When TaVWRu in P4mm (-4.5% uniaxial strain along [110]) is calculated with MS0, the calculated VBM–CBM gap is 0.0 eV.
We ran LAK on Mg2GeSiAs4 in I-4 (remark: doubtful) and found that its electron band mass is 0.30 mₑ.
We ran r²SCAN on RuIn$_3$ in P4$_2$/mnm (+3.6% shear strain between [001] and [110]) (remark: without LO-TO splitting) and found that its highest Γ-point phonon frequency is 247 1/cm.
When ZnBi$_2$SnO$_6$ in R3 is calculated with GW (G₀W₀@PBEsol), the calculated smallest direct gap is 4.325 eV.
When Sr2PdLiN in P4/mmm is calculated with PET-MAD-S 1.6 (machine-learned potential), the C$_{44}$ is 24.08 GPa, the Poisson's ratio (Hill) is 0.228, the longitudinal sound velocity v$_l$ (polycrystalline) is 4.431 km/s, the transverse acoustic velocity v$_T$ in polycrystalline form is 2.630 km/s and the Debye temperature from elastic constants is 312.2 K.
When CoSnPb in Ima2 is calculated with LDA, the mean atomic volume is 18 Å^3/atom.
When Zr$_4$Pt$_3$NiGe$_4$ in R3m (on the lattice of Ti4Pt3NiGe4) is calculated with r2SCAN0, the calculated smallest direct gap is 2.644 eV.
When InSb (+3% biaxial strain in the (111) plane) is calculated with LDA, the strain energy per atom is 16.76 meV atom⁻¹ and the average in-plane normal stress (+ tensile, − compressive) is 2.530 GPa.
When TaRuC in P-62m is calculated with PBEsol, the enthalpy of formation is 0.0 eV per atom.
We ran PBEsol+D3(BJ) on LiTlS2 in P-4m2 and found that its enthalpy of formation is -0.7 eV per atom.
When Sc$_2$PdAg in P4/mmm is calculated with vdW-DF-cx, the mean atomic volume is 18 Å^3/atom.
We ran LDA on MgLu3O in Pm-3m and found that its B$_0$ is 91 GPa.
When La$_2$AgMg in Amm2 (on the lattice of Sr2AgMg) is calculated with HSE06, the N(E) within ~0.2 eV of E$_F$ is 1.331 states/eV per atom and the avg. Fermi velocity v$_F$ is 2.122 10⁵ m/s.
When YBiO$_3$ in R-3 is calculated with SCAN0, the calculated smallest direct gap is 4.807 eV. In experiments on YBiO3 (defective fluorite-type cubic, Fm-3m), the smallest direct gap is 3.6 eV (film, spectroscopic ellipsometry and optical transmission).
When CsNaCdS$_2$ in I-4m2 is calculated with r2SCAN-L, the electron band mass is 0.29 mₑ.
We ran r²SCAN on chalcopyrite ZnSnSb$_2$ (-3% uniaxial strain along [110]) and found that its lowest q = 0 optical phonon frequency ν$_{opt}$ (minus sign if imaginary) is 47.72 1/cm.
We ran PBEsol on Mn$_2$AlB$_2$ MAB phase (+2% uniaxial strain along [100], other dimensions held) and found that its magnetization M is 0.1 μB/atom.
When Cr$_3$N in P6$_3$22 (-4.5% biaxial strain in the (0001) plane) is calculated with r2SCAN+rVV10, the N(E) within ~0.2 eV of E$_F$ is 0.833 states/eV per atom, the strain energy per atom is 69.41 meV atom⁻¹ and the average in-plane normal stress (+ tensile, − compressive) is -26.31 GPa.
We ran SevenNet-l3i5 (machine-learned potential) on Y5C in C2/m and found that its mean atomic volume is 28 Å^3/atom.
When Mg$_3$AgCu$_2$ in P4/mmm is calculated with PET-OMAD-S (machine-learned potential), the mean atomic volume is 16 Å^3/atom.
We ran optB88-vdW on VIr2Rh in P4/mmm (-2% biaxial strain in the (110) plane) and found that its lowest q = 0 optical phonon frequency ν$_{opt}$ (minus sign if imaginary) is 103.7 1/cm.
When wakefieldite (YVO$_4$) (-4.5% biaxial strain in the (001) plane) is calculated with PBEsol+U, the strain energy per atom is 47.90 meV atom⁻¹ and the average in-plane normal stress (+ tensile, − compressive) is -13.88 GPa.
We ran PBEsol on Ca$_2$IrPtN$_2$ in Pmmm (remark: without LO-TO splitting) and found that its highest Γ-point phonon frequency is 924 1/cm.
We ran PBEsol on FeAl$_2$ in Fmmm and found that its magnetization M is 0.0 μB/atom.